Computed values

PET-MAD-S 1.6 (machine-learned potential) gives Bi2PS (R-3m) (on the lattice of Bi2AsS) (remark: doubtful: it relaxed to a cell whose proportions differ from the given one's by over 8%; without LO-TO splitting) a top zone-centre optical mode of 211 cm⁻¹.

r2SCAN predicts that orthorhombic W3Nb (Immm) (at 2 GPa) has a min. optical phonon freq. at Γ (imag. as negative) of 154.9 cm⁻¹.

PBEsol predicts that monoclinic Sr4TeSI2 (P2/m) has a Θ_D (elastic) of 200.9 K.

BEEF-vdW gives rhombohedral Pb2NaKBr6 (R3) (+1.6% uniaxial strain along [1-100]) an E_strain of 0.432 meV atom⁻¹ and an axial stress under uniaxial loading (tensile positive) of 0.194 GPa.

When Ag3AsS4 (Pmn21) is measured, the volume is 22.33 Å³/atom (diffraction). r2SCAN gives Ag3AsS4 (Pmn21) an average volume per atom of 22.6 Å³/atom.

PBEsol predicts that CaAg3Al2 (Cmmm) has a min. optical phonon freq. at Γ (imag. as negative) of 65.22 cm⁻¹, an electron-phonon coupling constant λ of 0.306 and a mean free path of electrons at 300 K of 12.94 nm.

r2SCAN predicts that orthorhombic ordered Ga0.125Al0.875N (Cmmm) has a distance from Al to its farthest first-shell neighbor of 2.045 Å.

AM05+SOC gives MgHf2C (P63/mmc) (remark: doubtful: it includes the strain energy of another functional's geometry) a formation energy of -0.50 eV per atom.

PBEsol gives rhombohedral PbVO2 (R-3m) (+2% uniaxial strain along [11-20], other dimensions held) an average distance from each atom to its closest neighbor of 2.144 Å, a distance from lead to the closest atom in its first coordination shell of 2.504 Å and a distance from Pb to its farthest first-shell neighbor of 2.504 Å.

r2SCAN predicts that K5AuBr4 (C2/m) (on the lattice of K5AuCl4) (remark: without LO-TO splitting) has a top zone-centre optical mode of 162 cm⁻¹.

PBEsol gives tetragonal HfYSb (P4/nmm) a bulk modulus B_0 of 93 GPa.

r2SCANh gives Zn5S3SeTe (R3m) an average volume per atom of 21.9 Å³/atom.

PBEsol predicts that BaSr2La3N3O3 (Cm) (remark: doubtful: it relaxed to a cell whose proportions differ from the given one's by over 8%) has a longitudinal sound velocity v_l (polycrystalline) of 4.812 km/s, a polycrystalline shear wave velocity of 2.309 km/s and a Θ_D (elastic) of 293.6 K.

PBEsol gives rhombohedral Ga5N3As2 (R3m) an average volume per atom of 15.4 Å³/atom.

HSE03 predicts that tetragonal ordered Hf1.5Ti0.5Pd (P4mm) has an average volume per atom of 18.6 Å³/atom.

optB88-vdW gives cubic Y2BaO4 (Fd-3m) (remark: doubtful: it includes the strain energy of another functional's geometry) a formation energy of -3.64 eV per atom.

Experimentally, unstrained WSe2 (P63/mmc) has a smallest direct gap of 1.69 eV (0 K, reflectance of the A exciton). r2SCAN+rVV10 gives 2H-WSe2 (P63/mmc) (+4.5% shear strain between [1-100] and [11-20]) a calculated minimum direct energy gap of 1.601 eV.

HSE06 gives ZnAgGaTe3 (Cm) (remark: doubtful) a hole conductivity effective mass (directional harmonic mean) of 0.235 m_0.

PBEsol gives Sr4PtPd (P-1) an average volume per atom of 37.6 Å³/atom.

In the lab, GaAs (F-43m) shows a band gap of 1.42 eV (300 K, bulk). PBEsol predicts that wurtzite GaAs has a calculated E_gap of 0.43 eV.

PET-OMat-S+D3(BJ) (machine-learned potential) predicts that tetragonal CdCu2SiSe4 (I-42m) has an average volume per atom of 22.1 Å³/atom.

r2SCAN+rVV10 gives tetragonal TlLi2AsS4 (I-42m) (remark: doubtful: it includes the strain energy of another functional's geometry) a formation energy of -0.80 eV per atom.

HSE06 predicts that tetragonal SnNbTiHf (P4mm) (remark: without LO-TO splitting) has a top zone-centre optical mode of 259 cm⁻¹.

LDA predicts that monoclinic SnInPt10 (C2/m) has a calculated E_gap of 0.00 eV.

PET-OMat-S+D3(BJ) (machine-learned potential) gives tetragonal In3CuP2Te2 (P-4m2) a C44 of 32.54 GPa, a ν_H of 0.320, a longitudinal sound velocity v_l (polycrystalline) of 3.985 km/s, a polycrystalline shear wave velocity of 2.051 km/s and a Θ_D (elastic) of 226.3 K.

Measurements on unstrained ZnO (zincite, P63mc) find a density of 5.68 g/cm³ (specific gravity). r2SCAN predicts that ZnO (F-43m) (+3% uniaxial strain along [001]) has a ρ_calc of 5.671 g cm⁻³, an average distance from each atom to its closest neighbor of 1.979 Å, a distance from oxygen to the closest atom in its first coordination shell of 1.979 Å, a distance from O to its farthest first-shell neighbor of 1.979 Å and an avg. transverse strain ε_T of -1.334 %.

r2SCAN predicts that tetragonal InCuSiS4 (I-4) (+0.5% biaxial strain in the (001) plane) has an average volume per atom of 21.9 Å³/atom.

r2SCAN predicts that tetragonal ZnNi2Au (I-4m2) has a min. optical phonon freq. at Γ (imag. as negative) of 124.2 cm⁻¹.

SCAN predicts that hexagonal Cu4PtLa (P-6m2) (on the lattice of SrPtCu4) has a density of states within about 0.2 eV of the Fermi energy of 0.459 states/eV per atom.

PBEsol gives orthorhombic AuLiPd2Sc2 (Amm2) an average volume per atom of 16.8 Å³/atom.

MACE-MPA-0 (machine-learned potential) predicts that BaPt2Cd2 (I4/mmm) (at 3 GPa) has a min. optical phonon freq. at Γ (imag. as negative) of 59.57 cm⁻¹.

EAM (force field) gives hexagonal ordered Zr0.5Ti0.5 (P-6m2) (3 + 3 superlattice) an average volume per atom of 20.6 Å³/atom.